First-principles data

Formula & Space group & Case & Theory & Remark & Highest zone-center phonon [cm-1] & measured \\
\hline
orthorhombic hafnium germanate & Cmmm, no. 65 & - & DFT (PBEsol) & without LO-TO splitting & 800 & - \\
molybdenum(IV) telluride & - & 2D sheet, under an in-plane biaxial strain of +1% & MACE-MPA-0 (machine-learned potential) & without LO-TO splitting & 266 & - \\
InAlO3 & R3c & - & SevenNet-0 (machine-learned potential) & without LO-TO splitting & 649 & - \\
tetragonal NbGa$_{3}$ & I4/mmm, no. 139 & at 10 GPa & DFT (PBEsol) & without LO-TO splitting & 279 & - \\
B2 ZrRu & Pm-3m & - & revPBE & without LO-TO splitting & 184 & - \\
monoclinic GeSi$_{2}$N$_{4}$ & P2$_{1}$/m, no. 11 & - & DFT (PBEsol) & without LO-TO splitting & 1010 & - \\
fluorite thorium oxide & - & -1% (001) biaxial strain & PBEsol+D3(BJ)-ATM & without LO-TO splitting & 475 & unstrained ThO2 (Fm-3m): highest zone-centre phonon = 465.7 cm⁻¹ (Raman) \\
rhombohedral TiWNi$_{3}$Al$_{3}$ & R3m, no. 160 & - & SevenNet-l3i5 (machine-learned potential) & without LO-TO splitting & 329 & - \\
cubic Ti$_{5}$SiN$_{8}$ & F-43m, no. 216 & - & DFT (PBE) & without LO-TO splitting & 827 & - \\
orthorhombic cobalt monoboride & Cmcm, no. 63 & ε_[100] = +1.2%, uniaxial & PET-OMat-S (machine-learned potential) & without LO-TO splitting & 690 & - \\
hexagonal vanadium monocarbide & P-6m2, no. 187 & -1% (0001) biaxial strain & r2SCAN meta-GGA & without LO-TO splitting & 515 & - \\
rock-salt ScP & Fm-3m & - & DFT (PBE) & without LO-TO splitting & 303 & - \\
Al2TaNbO8 & Cm & - & WC & without LO-TO splitting & 949 & - \\
La4P2S3 & P-6m2 & - & MACE-MPA-0 (machine-learned potential) & without LO-TO splitting & 328 & - \\
wurtzite indium(III) antimonide & - & ε_[1-100] = +2.4%, uniaxial & PET-OMat-S (machine-learned potential) & without LO-TO splitting & 161 & unstrained InSb (F-43m): highest zone-centre phonon = 184.8 cm⁻¹ \\
orthorhombic Pb$_{2}$HfTiO$_{6}$ & Pmm2, no. 25 & - & MACE-MPA-0 (machine-learned potential) & without LO-TO splitting & 690 & - \\
orthorhombic CdZnSeTe & Pmm2, no. 25 & - & PET-OMat-S+D3(BJ) (machine-learned potential) & without LO-TO splitting & 185 & - \\
monoclinic Ga$_{2}$Al$_{2}$As$_{3}$Sb & Pm, no. 6 & at the lattice parameters of Ga$_{2}$Al$_{2}$P$_{3}$Sb & MACE-MPA-0 (machine-learned potential) & without LO-TO splitting & 377 & - \\
alpha-GeTe & R3m & - & PET-OMat-S (machine-learned potential) & without LO-TO splitting & 147 & highest zone-centre phonon = 123 cm⁻¹ (Raman) \\
Li2Cd2NP & R3m & - & SevenNet-0 (machine-learned potential) & without LO-TO splitting & 373 & - \\
Rb2CdHfS4 & P-6m2 & - & PET-OMat-S (machine-learned potential) & without LO-TO splitting & 363 & - \\
tetragonal silicon(IV) sulfide & I-42d, no. 122 & - & r2SCAN+D3(BJ) & without LO-TO splitting & 553 & SiS2 (bulk chain structure of edge-sharing tetrahedra, Ibam): highest zone-centre phonon = 630 cm⁻¹ (Raman) \\
rhombohedral AuBiAsBr & R3m, no. 160 & - & PET-OMAD-S+D3(BJ) (machine-learned potential) & without LO-TO splitting & 287 & - \\
CuPt-ordered InGaP$_{2}$ & R3m, no. 160 & +1% (0001) biaxial strain & DFT (PBE) & without LO-TO splitting & 335 & unstrained InGaP2 (alloy, F-43m): highest zone-centre phonon = 372 cm⁻¹ (infrared transmission) \\
In4Al2B2Sb3As5 & P1 & - & PET-OMAD-S+D3(BJ) (machine-learned potential) & without LO-TO splitting & 570 & - \\
In2AlP2As & Imm2 & -3% uniaxial strain along [010] & DFT (PBEsol) & without LO-TO splitting & 430 & - \\
B2 TaRu & Pm-3m & - & CHGNet 0.3.0 (machine-learned potential) & without LO-TO splitting & 40 & - \\
rhombohedral LuAl$_{3}$O$_{6}$ & R3, no. 146 & - & MACE-MPA-0 (machine-learned potential) & without LO-TO splitting & 713 & - \\
rhombohedral In$_{2}$PBr & R3m, no. 160 & - & PET-OMAD-S+D3(BJ) (machine-learned potential) & without LO-TO splitting & 341 & - \\
Sn2LaNbO6 & C2/m & - & MACE-MPA-0 (machine-learned potential) & without LO-TO splitting & 716 & - \\
dhcp Al & P63/mmc & at 3 GPa & PET-OMAD-S (machine-learned potential) & without LO-TO splitting & 331 & - \\
WS2 & - & sheet & GFN1-xTB (tight binding) & without LO-TO splitting & 450 & - \\